Within RPBE, ScYAl2N4 (space group R3m) is found to have a heat of formation of -1.16 eV atom⁻¹. Within DFT (PBEsol), ordered Mg0.5Zn0.5Te (space group P-4m2, No. 115) is found to have a heat of formation of -0.59 eV atom⁻¹. RbW3 (space group Fm-3m, No. 225) was studied in PET-OMAD-S (machine-learned potential), where its heat of formation equals 1.99 eV atom⁻¹. Within rev-vdW-DF2, K2PdBr4 (potassium tetrabromopalladate(II)) (space group P4/mmm, No. 123) is found to have a heat of formation of -1.39 eV atom⁻¹. As measured, it has a formation enthalpy of -938.1 kJ/mol (298.15 K, National Bureau of Standards selected thermochemical value). Within PET-OMAD-S (machine-learned potential), Au2PtSc3 (space group P-3m1, No. 164) is found to have a heat of formation of -0.95 eV atom⁻¹. NbTa2C3 (space group I4/mmm) was studied in DFT (PBEsol), where its heat of formation equals -0.67 eV atom⁻¹. TiWCo6 (space group P-6m2) was studied in DFT (PBEsol), where its heat of formation equals -0.23 eV atom⁻¹. Within DFT (PBEsol), ordered Cd0.5Hg0.5Se (space group P-4m2, No. 115) is found to have a heat of formation of -0.38 eV atom⁻¹. Within PET-OMat-S (machine-learned potential), GeMoTi (space group P3m1, No. 156) is found to have a heat of formation of 0.00 eV atom⁻¹. Mg3S2 (space group R32, No. 155) was studied in DFT (PBE) (remark: doubtful: it includes the strain energy of another functional's geometry), where its heat of formation equals -0.65 eV atom⁻¹. B2 RhY was studied in PET-OMAD-S (machine-learned potential), where its heat of formation equals -0.82 eV atom⁻¹. Experimentally, RhY (Pm-3m) has a formation enthalpy of -152.2 kJ/mol (powder, direct synthesis calorimetry at 1473 K). Within PET-OMat-S (machine-learned potential), rock-salt TaC (space group Fm-3m) is found to have a heat of formation of -0.64 eV atom⁻¹. When TaC (Fm-3m) is measured, the formation enthalpy is -143.6 kJ/mol, or -0.7442 eV/atom (298 K).